TM predicts that rhombohedral Mo3Nb3Pt2 (R32) has a heat of formation of -0.27 eV per atom.
DFT-r2SCAN predicts that cubic calcium fluoride (Fm-3m) (under uniaxial strain of +0.75% in the [110] direction) has a cell volume per atom of 13.4 Å³ per atom. Measurements on unstrained CaF2 (Fm-3m) find a volume of 13.59 Å³/atom (diffraction).
DFT-HSE06 gives tetragonal BaCaZn (P4/nmm) a cell volume per atom of 37.7 Å³ per atom.
DFT-r2SCAN gives InGa3AlSb5 (R3m) (+1% biaxial strain in the (0001) plane) a lowest Γ-point phonon frequency excluding acoustic modes (imaginary reported as negative) of 31.48 cm^-1.
sX-LDA gives rhombohedral Sn2HfSiO6 (R3) (-3% (0001) biaxial strain) a calculated energy band gap of 1.98 eV.
DFT-r2SCAN gives orthorhombic Ga3InAs2Sb2 (Pmm2) a cell volume per atom of 27.2 Å³ per atom.
DFT-HSE06 predicts that rock-salt strontium polonide has a calculated energy band gap of 2.25 eV.
MACE-MPA-0 (machine-learned potential) predicts that Pb4Cd2S3Se3 (C2/m) has a Hill shear modulus of 19.30 GPa, a modulus of elasticity (Hill average) of 50.60 GPa, a VRH Poisson's ratio of 0.311, an aggregate compressional wave velocity VP of 3.118 km/s, a vt (polycrystal) of 1.633 km/s and a Debye characteristic temperature from elastic data of 182.4 K.
DFT-HSE06 gives tetragonal Sr3CaF8 (I4/mmm) a heat of formation of -4.07 eV per atom.
AM05 gives CdZn4S3Te2 (Imm2) a calculated energy band gap of 0.71 eV.
r²SCAN+rVV10 gives rhombohedral In3GaSe3S (R3m) (at 1 GPa) a calculated energy band gap of 0.86 eV.
HLE17 gives TaAgCu2 (Fm-3m) a calculated energy band gap of 0.00 eV.
PET-OMat-S (machine-learned potential) predicts that monoclinic Si2GeSn (Cm) has a cell volume per atom of 25.8 Å³ per atom.
PBEsol+DMFT gives hexagonal Ti4ZnInO2 (P-6m2) (+2.4% biaxial strain in (10-10), no Poisson relaxation) a calculated energy band gap of 0.00 eV.
PBEsol+DMFT gives ZnTiN2 (I-42d) a calculated energy band gap of 2.52 eV.
DFT-PBEsol gives Cs2Hg2Br2I3Cl (Pm) a calculated energy band gap of 2.01 eV.
SevenNet-0 (machine-learned potential) predicts that hexagonal Y2Ni2Te (P-6m2) (remark: without LO-TO splitting) has a highest Γ-point phonon frequency of 177 cm^-1.
MACE-MPA-0+D3(BJ) (machine-learned potential) predicts that trigonal InGa7Se6S2 (P3m1) (under uniaxial strain of -2% in the [11-20] direction) has a lowest Γ-point phonon frequency excluding acoustic modes (imaginary reported as negative) of 10.56 cm^-1.
TM predicts that tetragonal LiKSO4 (I-4) has a heat of formation of -1.94 eV per atom.
PET-OMat-S (machine-learned potential) predicts that tetragonal SrMgAgSi2 (I-4m2) has a heat of formation of -0.35 eV per atom.
DFT (LDA) gives AlBN2 (Cm) (+0.75% biaxial strain in the (001) plane) a strain energy of 1.591 meV atom⁻¹ and an average in-plane stress (σxx + σyy)/2 (tensile > 0) of 3.969 GPa.
DFT-HSE06 predicts that orthorhombic CdMnS2 (Pmm2) (remark: not the ground state) has a total magnetic moment per atom of 1.25 μ_B/atom.
PET-OMat-S (machine-learned potential) predicts that tetragonal Ta2MoNi (P4/mmm) has a cell volume per atom of 15.7 Å³ per atom.
PET-OMat-S+D3(BJ) (machine-learned potential) gives cubic Ca6SnO8 (Fm-3m) a lowest Γ-point phonon frequency excluding acoustic modes (imaginary reported as negative) of 125.3 cm^-1, a κl,avg (300 K) of 8.271 W m-1 K-1 and a κl,avg (300 K, no isotope scattering) of 8.383 W m-1 K-1.